{"compound": "hexagonal WZr₂S₄Se₂", "space_group": "P6̄m2", "method": "HSE06+D3(BJ)", "calculated bandgap energy [eV]": 0.00}
{"compound": "monoclinic BaSrPd₂Rh₄In₈", "space_group": "P2/m", "method": "PET-OMat-S (machine-learned potential)", "K0 [GPa]": 60}
{"compound": "orthorhombic Al₃B₂As₅", "space_group": "Imm2", "method": "MS0", "volume per atom [Å^3/atom]": 19.0}
{"compound": "D022 vanadium trialuminide", "method": "WC", "volume per atom [Å^3/atom]": 14.5}
{"compound": "In3Ga2P4As", "space_group": "I-4m2", "method": "B1WC", "calculated smallest direct gap [eV]": 1.363}
{"compound": "TaN", "space_group": "P63mc", "method": "r2SCAN meta-GGA", "electronic density of states near the Fermi level (within about 0.2 eV) [states/eV per atom]": 0.187}
{"compound": "tetragonal ZrNi₄Au₄", "space_group": "I4/mmm", "method": "PET-OMat-S (machine-learned potential)", "softest optical mode frequency at q = 0 (negative if unstable) [cm^-1]": 21.16}
{"compound": "orthorhombic Sc₅BiTe₄", "space_group": "Immm", "method": "DFT (PBEsol)", "softest optical mode frequency at q = 0 (negative if unstable) [cm^-1]": -25.89}
{"compound": "orthorhombic Cu₂GeS₃ (copper germanium sulfide)", "space_group": "Imm2", "system": "+3% biaxial strain in the (100) plane", "method": "DFT (PBEsol)", "volume per atom [Å^3/atom]": 18.7}
{"compound": "orthorhombic Pd₂CdIn₅", "space_group": "Amm2", "system": "at 2 GPa", "method": "DFT (PBEsol)", "electronic density of states near the Fermi level (within about 0.2 eV) [states/eV per atom]": 0.305}
{"compound": "tetragonal Au₄MnS₄", "space_group": "I4̄2m", "method": "PBEsol+SOC", "net spin moment [μ_B/atom]": 0.40}
{"compound": "SrNi2Sn2", "space_group": "I4/mmm", "method": "HSE06 hybrid DFT", "ΔHf [eV atom⁻¹]": -0.40}
{"compound": "cubic NbRuFeIn", "space_group": "F4̄3m", "method": "PET-OMat-S (machine-learned potential)", "remark": "without LO-TO splitting", "highest-frequency Γ mode without LO–TO splitting [cm^-1]": 213}
{"compound": "Sn6SSe4Te", "space_group": "Cm", "system": "at 4.5 GPa", "method": "r2SCAN meta-GGA", "cell length a [angstrom]": 21.77, "cell length b [angstrom]": 4.178, "c [angstrom]": 7.179, "volumetric mass density [g/cm³]": 6.414, "mean nearest-neighbor separation [angstrom]": 2.910, "mean distance between the tin site and the 6 closest atoms [angstrom]": 2.951}
{"compound": "Ca2CuO3", "space_group": "Immm", "system": "at 15 GPa", "method": "HSE06 hybrid DFT", "volume per atom [Å^3/atom]": 11.2, "expt.": "Ca2CuO3 (Immm) at ambient pressure: volume 12.56 Å³/atom (diffraction)"}
{"compound": "In3GaAl3P7", "space_group": "R3m", "method": "PET-OMAD-S+D3(BJ) (machine-learned potential)", "ΔHf [eV atom⁻¹]": -0.31}
{"compound": "orthorhombic AuAgSn₄", "space_group": "Imma", "method": "r2SCAN meta-GGA", "volume per atom [Å^3/atom]": 25.4}
{"compound": "rhombohedral ScSiSe₃", "space_group": "R3̄", "method": "rev-vdW-DF2", "calculated smallest direct gap [eV]": 1.313}
{"compound": "tetragonal FePt₄Zn", "space_group": "P4/mmm", "method": "HSE06 hybrid DFT", "electronic density of states near the Fermi level (within about 0.2 eV) [states/eV per atom]": 0.354, "near-EF spin polarization [%]": -19.88, "largest local spin magnetic moment μ_spin [μB]": 3.570}
{"compound": "rhombohedral BaCa₃Au₆Cu₂", "space_group": "R3m", "method": "MACE-MPA-0 (machine-learned potential)", "stiffness matrix element C44 [GPa]": 12.91, "ν_VRH": 0.389, "aggregate compressional wave velocity VP [km/s]": 2.736, "transverse sound velocity vt of the polycrystalline aggregate [km/s]": 1.165, "θD^el [K]": 140.6}
{"compound": "orthorhombic Cu₂ZnSiS₂Se₂", "space_group": "Fmm2", "system": "at 12 GPa", "method": "HSE06 hybrid DFT", "calculated smallest direct gap [eV]": 2.527, "hole effective mass (harmonic mean over directions) [m0]": 0.456}
{"compound": "orthorhombic Mn₂B₂Ga", "space_group": "Cmmm", "method": "BLYP", "electronic density of states near the Fermi level (within about 0.2 eV) [states/eV per atom]": 0.597, "near-EF spin polarization [%]": 29.02, "largest local spin magnetic moment μ_spin [μB]": 0.362}
{"compound": "tetragonal CHN", "system": "at 1 GPa", "method": "r2SCAN+D4", "remark": "doubtful", "electron effective mass [m0]": 1.61}
{"compound": "TaNbW6", "space_group": "P4/mmm", "system": "+3% biaxial strain in the (001) plane, other dimensions held", "method": "DFT-LDA", "remark": "doubtful: the k-mesh, or the interpolation on it, may be too coarse", "electronic density of states near the Fermi level (within about 0.2 eV) [states/eV per atom]": 0.396}
{"compound": "tetragonal CaGa₂S₄ (calcium thiogallate)", "space_group": "I4/m", "method": "PET-MAD-S 1.6 (machine-learned potential)", "K0 [GPa]": 29}
{"compound": "orthorhombic C₂N₂S₂Se", "space_group": "Pnma", "system": "at 1 GPa", "method": "HSE06+D3(BJ)", "calculated bandgap energy [eV]": 3.18}
{"compound": "orthorhombic FeCoSi", "space_group": "Pnma", "system": "+1.2% biaxial strain in the (010) plane", "method": "DFT (PBEsol)", "electronic density of states near the Fermi level (within about 0.4 eV) [states/eV per atom]": 1.130, "near-EF spin polarization [%]": -31.16, "largest local spin magnetic moment μ_spin [μB]": 1.565, "strain energy per atom [meV atom⁻¹]": 3.094, "mean in-plane stress σ∥ (positive = tensile) [GPa]": 3.864}
{"compound": "Al5As4Sb", "space_group": "I-4", "method": "HSE06 hybrid DFT", "calculated smallest direct gap [eV]": 2.413, "GH [GPa]": 41.79, "VRH Young's modulus [GPa]": 105.0, "stiffness matrix element C11 [GPa]": 119.2, "stiffness matrix element C12 [GPa]": 43.53, "stiffness matrix element C13 [GPa]": 52.40}
{"compound": "hexagonal CeNiHg", "space_group": "P6̄2m", "method": "HSE06 hybrid DFT", "calculated bandgap energy [eV]": 0.00}
{"compound": "monoclinic C₁₃H₁₀N₄O₅", "space_group": "C2", "system": "at 2 GPa", "method": "HSE06+D3(BJ)", "calculated smallest direct gap [eV]": 2.775}
{"compound": "orthorhombic Sc₄SbTe₃", "space_group": "Cmmm", "method": "MS-B86bl", "electronic density of states near the Fermi level (within about 0.4 eV) [states/eV per atom]": 0.604}
{"compound": "trigonal IrSeF", "space_group": "P3m1", "system": "on the lattice of IrSF", "method": "DD-PBE0", "calculated bandgap energy [eV]": 2.05}